Calculated properties

formula; symmetry; case; method; remark; result; measured
L10 NiFe; -; uniaxially strained by -0.75% along [001]; GGA-PBE; -; mean transverse strain 0.246 %; -
Pb2SeCTe5; P3m1; -; r²SCAN; doubtful: it includes the strain energy of another functional's geometry; formation energy 0.39 eV/atom; -
spinel Mg2VO4; -; in the ferromagnetic phase; PBE+U; -; largest spin moment on one atom 1.162 μB; -
2H-GaAs; -; (0001) plane strained biaxially by -1.5%; GGA-PBEsol; -; "lattice constant a 3.950 Å; lattice constant c 6.653 Å; density 5.344 g/cm³; mean distance to the nearest neighbour 2.437 Å; shortest distance from Ga to its first shell of neighbours 2.437 Å; longest distance from Ga to its first shell of neighbours 2.467 Å"; "unstrained GaAs (P63mc): a = 3.989, c = 6.564 Å (powder); unstrained GaAs (zincblende, F-43m): density 5.32 g/cm³ (300 K)"
HfTe2; P-3m1; -; PBE+D3(BJ); -; "density of states within about 0.2 eV of the Fermi level 0.294 states/eV per atom; mean Fermi velocity 5.138 10⁵ m/s; Drude plasma energy (mean over directions) 2.895 eV; Drude plasma energy (in the basal plane) 3.285 eV; Drude plasma energy (along c) 1.886 eV; resistivity times mean free path, ρλ (mean over directions) 32.89 10⁻¹⁶ Ω m²"; -
WZ InAs; -; -; PET-MAD-S 1.6 (machine-learned potential); -; "elastic constant C44 22.55 GPa; Poisson's ratio (Hill average) 0.294; Vickers hardness (empirical estimate) 4.052 GPa; longitudinal speed of sound in a polycrystal 4.076 km/s; transverse speed of sound in a polycrystal 2.200 km/s; elastic Debye temperature 239.6 K"; "InAs (F-43m): Poisson's ratio 0.28 (polycrystal), microindentation hardness 3.84 GPa, longitudinal speed of sound 4.2 km/s, transverse speed of sound 2.35 km/s; InAs (sphalerite, F-43m): Debye temperature 249 K (0 K)"
ZnSiN2; P-6m2; -; vdW-DF-cx; -; lowest optical phonon at the zone centre (negative if imaginary) -242.0 cm⁻¹; -
WO3; Pm-3m; uniaxially strained by -3% along [110]; B3LYP; -; theoretical smallest direct gap 2.908 eV; unstrained WO3 (P21/c): smallest direct gap 3.5 eV (direct optical gap, photoelectrochemical)
ordered In0.5Ga0.5As; P3m1; (10-10) plane strained biaxially by -2%; PET-OMat-S (machine-learned potential); -; volume 26.1 Å³/atom; -
ordered Ir2In0.5Al0.5B2; C2/m; -; GGA-PBEsol; -; volume 11.8 Å³/atom; -
MnTe; P63/mmc; pressure: 6 GPa; GGA-PBEsol; -; theoretical band gap 0.00 eV; MnTe (P63/mmc): band gap 1.3 eV (roughly, an indirect gap, at liquid-helium temperature, on a bulk sample)
hexagonal diamond Si; P63/mmc; -; r²SCAN; -; theoretical band gap 0.61 eV; band gap 1.2 eV (4-layer polytype, optical transmission)